Calculated properties

With PBE0, we obtain for antifluorite Li$_{2}$Se (Fm-3m, no. 225) a theoretical E$_{g}$^dir of 5.148 eV. Calculations on C$_{2}$GeSi (P-4m2, no. 115) (-1% strain applied along the [001] axis) with mBJ+SOC yield a hole conductivity effective mass (directional harmonic mean) of 0.450 m0. Calculations on full-Heusler AlFe$_{2}$Nb with PBEsol yield a theoretical energy gap of 0.19 eV. With r2SCAN, we obtain for CGe$_{2}$Si (P-4m2, no. 115) (-2% strain applied along the [001] axis) a length of lattice vector a of 3.590 Å, a lattice parameter c of 5.044 Å, a mass per unit volume of 4.736 g/cm3, an average nearest-neighbor distance of 2.144 Å, a shortest Si–neighbor distance in the first coordination shell of 2.310 Å and a longest Si bond length in the first coordination shell of 2.310 Å. With MACE-MPA-0 (machine-learned potential), we obtain for Mo2CGe (P63/mmc) an E$_{form}$ of -0.12 eV per atom. Calculations on CuAu-ordered GaInP$_{2}$ (-2% equibiaxial strain in (001)) with LDA yield a mean atomic volume of 21.9 Å³/atom. With optB88-vdW, we obtain for InBPSb (R3m) (+3% biaxial strain in the (0001) plane) a theoretical energy gap of 0.25 eV. Calculations on zinc-blende GeSi with GW (G₀W₀@PBE) yield a theoretical E$_{g}$^dir of 2.573 eV. Calculations on BeCu$_{3}$Zn$_{2}$ (P-3m1, no. 164) with PET-OMAD-S (machine-learned potential) yield a mean atomic volume of 11.5 Å³/atom. Calculations on anatase O$_{2}$Ti (I4$_{1}$/amd, no. 141) (P = 7.5 GPa) with PBE yield a mean atomic volume of 11.3 Å³/atom. In experiments on O2Ti (I41/amd) at ambient pressure, the volume is 11.37 Å³/atom (298 K, diffraction). Calculations on RhRu$_{2}$Ta (P4/mmm, no. 123) with PBEsol yield a θ$_{D}$ from the mean sound velocity of 449.1 K. Calculations on D022 Al$_{3}$Nb (I4/mmm, no. 139) (+2% strain applied along the [110] axis) with PET-MAD-S 1.6 (machine-learned potential) yield a lowest zone-centre optic mode frequency (negative when imaginary) of 186.6 1/cm. With PBEsol, we obtain for rock-salt CTi (Fm-3m, no. 225) (under biaxial strain of +2.4% in the (001) plane, other dimensions fixed) an average nearest-neighbor distance of 2.147 Å, a shortest C–neighbor distance in the first coordination shell of 2.147 Å and a longest C bond length in the first coordination shell of 2.198 Å. With SevenNet-0 (machine-learned potential), we obtain for Hf2Ge (I4/mcm) (at 3 GPa) a mean atomic volume of 19.0 Å³/atom. Calculations on α-Sn (P = 2 GPa) with PBEsol yield a density of states within about 0.2 eV of the Fermi energy of 0.051 states/eV per atom. With B3LYP, we obtain for ScAgSe2 (P-3m1) (+1.5% biaxial strain in the (0001) plane) a theoretical energy gap of 1.81 eV. Calculations on SeZn with PBEsol yield a mean atomic volume of 22.4 Å³/atom. Measurements on it find a volume of 22.76 Å³/atom (diffraction). Calculations on perovskite KZnF3 (Pm-3m) with r2SCAN (remark: doubtful) yield a hole conductivity effective mass (directional harmonic mean) of 1.124 m0. Calculations on Mo (Im-3m) (+1.5% shear strain between [001] and [110]) with PET-OMat-S (machine-learned potential) yield an E$_{strain}$ of 1.023 meV/atom and a tangential stress of 1.387 GPa. Calculations on CNNaO (R3m, no. 160) (-1% equibiaxial strain in (11-20)) with PBEsol yield a mean atomic volume of 14.1 Å³/atom. In the lab, unstrained CNNaO (R3m) shows a volume of 13.93 Å³/atom (diffraction). Calculations on tetragonal YC2 (I4/mmm) (at 3 GPa) with SevenNet-0 (machine-learned potential) yield a mean atomic volume of 13.7 Å³/atom. Measurements on YC2 (I4/mmm) at ambient pressure find a volume of 13.95 Å³/atom (diffraction). With PBE+D3(BJ), we obtain for cristobalite-type AsBO$_{4}$ (I-4, no. 82) a mean atomic volume of 11.6 Å³/atom. When AsBO4 (I-4) is measured, the volume is 11.26 Å³/atom (diffraction). With HSE06, we obtain for AlCNTi (R3m, no. 160) (in the unit cell of AlZrCN) a theoretical E$_{g}$^dir of 2.008 eV. With r2SCAN, we obtain for NiCuAl2 (P4/mmm) a density of states within about 0.2 eV of the Fermi energy of 0.213 states/eV per atom, an average v$_{F}$ of 9.603 10⁵ m/s, a G$_{VRH}$ of 75.68 GPa, an E$_{VRH}$ of 195.5 GPa, an elastic constant C$_{11}$ of 210.1 GPa and an elastic constant C$_{12}$ of 129.5 GPa.